Formula  Symmetry  System  Theory  Remark  Result  experiment
Li₈GeO₆  R3̄, #148  -  PBE  doubtful  orientationally averaged effective hole mass (harmonic average) 1.370 m₀  -
In₂PAs  P4̄m2, #115  -3% equibiaxial strain in (001)  HSE06  -  computed direct gap E_g,dir 0.704 eV  -
MgCd₅S₂Se₄  P3m1, #156  -  PBEsol  -  average volume per atom 26.7 Å³/atom  -
B₃SbN₂As₂  P3m1, #156  fixed B₃AlN₂As₂ cell  r²SCAN  -  electronic density of states near the Fermi level (within about 0.2 eV) 0.147 states/eV per atom  -
AlGaPSb  Pmm2, #25  -  LDA  -  lowest zone-centre optic mode frequency (negative when imaginary) 73.94 1/cm  -
GeSb₂Se₂Te₂  I4̄m2, #119  -  PET-OMat-S (machine-learned potential)  -  formation energy -0.07 eV/atom  -
titanium(III) oxychloride  Pmmn, #59  -1.5% equibiaxial strain in (001)  r2SCAN+D3(BJ)  -  unit-cell parameter a 3.197 Å; cell length b 3.937 Å; lattice parameter c 7.554 Å; ρ 3.468 g/cm^3; avg. NN distance r_NN 2.113 Å; minimum first-shell distance around Ti 1.972 Å  TiOCl (orthorhombic undistorted, Pmmn): a = 3.786, c = 8.045 Å (diffraction, on the paper's own axes); unstrained TiOCl (orthorhombic, Pmmn): density = 3.14 g/cm³
Sn2SSe3  P2/m  -  HSE06@PBE  -  computed band-gap energy 1.13 eV  -
Li-Ir-In compound LiIrIn₂  Fm3̄m, #225  -  PBE  -  ρ 10.24 g/cm^3; avg. NN distance r_NN 2.826 Å; unit-cell parameter a 6.527 Å; average distance from the Ir site to its 8 nearest neighbors 2.826 Å  a = 6.464 Å (diffraction)
lutetium vanadium oxide (LuV₃O₉)  P2₁/m, #11  -  PBE+U  -  unit-cell parameter a 5.053 Å; cell length b 7.128 Å; lattice parameter c 7.864 Å; β (conventional cell) 92.40 degrees  -
barium lanthanum manganese oxide (Ba₂La₂MnO₆)  I4/mmm, #139  -  MACE-MPA-0 (machine-learned potential)  -  average volume per atom 17.6 Å³/atom  -
cadmium oxide  Fm3̄m, #225  -  PBE  without LO-TO splitting  top zone-centre optical mode 234 1/cm  highest zone-centre phonon = 262 cm⁻¹ (rocksalt, infrared measurements)
Hf2SnTiS8  -  sheet  PBEsol  -  VBM depth below vacuum 6.28 eV  -
zinc silicon nitride  P3m1, #156  -  PBE  -  average volume per atom 10.8 Å³/atom  -
Ag-In-Sn compound Ag₆InSn  P4/mmm, #123  -  r²SCAN  -  average volume per atom 18.6 Å³/atom  -
Al₂CS  R3m, #160  -  LDA  -  ρ 2.711 g/cm^3  -
gallium aluminum arsenide (GaAl₂As₃)  I4̄m2, #119  under uniaxial strain of +2% in the [001] direction, other dimensions fixed  HSE06@PBE  -  computed direct gap E_g,dir 1.913 eV  -
Ag-Al compound Ag₃Al₅  P4/mmm, #123  +3% biaxial strain in (001), no Poisson relaxation  r²SCAN  -  avg. NN distance r_NN 2.897 Å; minimum first-shell distance around Al 2.892 Å; maximum distance from Al to its first-shell neighbors 2.948 Å  -
Mg3ZnS4  Pm-3m  -  r²SCAN  -  lowest zone-centre optic mode frequency (negative when imaginary) -120.4 1/cm  -
lanthanum aluminum tantalum oxide (LaAlTa₂O₈)  C2, #5  -  r²SCAN  doubtful  orientationally averaged effective hole mass (harmonic average) 2.692 m₀  -
Al₃InP₂As₂  Pm, #6  +1.6% equibiaxial strain in (001)  HSE06  -  computed band-gap energy 1.84 eV  -
Tl₃ClBr₂  P6̄m2, #187  +2.4% biaxial strain in (0001), no Poisson relaxation  PBE  -  electron band mass 0.31 m₀  -
GaInPAs  Pmm2, #25  +1% equibiaxial strain in (100)  PET-MAD-S 1.6+D3(BJ) (machine-learned potential)  -  average volume per atom 24.1 Å³/atom  -
W3Nb3PtAg  Pmmm  -  PET-MAD-S 1.6 (machine-learned potential)  -  bulk modulus B 211 GPa  -
MoSSe  -  sheet  LDA  -  avg. NN distance r_NN 2.425 Å; out-of-plane distance between the outermost atoms 3.416 Å; unit-cell parameter a 3.135 Å; cell length b 5.818 Å; average distance from the Mo site to its 6 nearest neighbors 2.475 Å  -
PbMnPAs  P3m1  -  LDA  -  formation energy 0.16 eV/atom  -
Ruddlesden–Popper Nb₂SrLi₂O₇  Cmcm, #63  -1.5% strain applied along the [010] axis  PBEsol  -  energy difference ΔE with respect to the unstrained lattice 1.942 meV per atom; uniaxial stress (tension positive) -3.385 GPa  -
PtSn  Pm-3m  -  LDA  -  average volume per atom 17.9 Å³/atom  PtSn (P63/mmc): volume = 19.81 Å³/atom (diffraction)
nickel platinum silicide (NiPt₆Si)  P4/mmm, #123  -  PBEsol  doubtful  largest atomic spin magnetic moment 0.480 μ_B  -
LaScTa2O8  Cm  -2% uniaxial strain along [100]  PBEsol  -  computed band-gap energy 3.31 eV  -
2H-tungsten diselenide  P6₃/mmc, #194  -1% equibiaxial strain in (0001)  PBE+D3(BJ)  -  lowest zone-centre optic mode frequency (negative when imaginary) 27.29 1/cm  -
barium carbide  C2/c, #15  -  PBEsol  -  average volume per atom 22.7 Å³/atom  -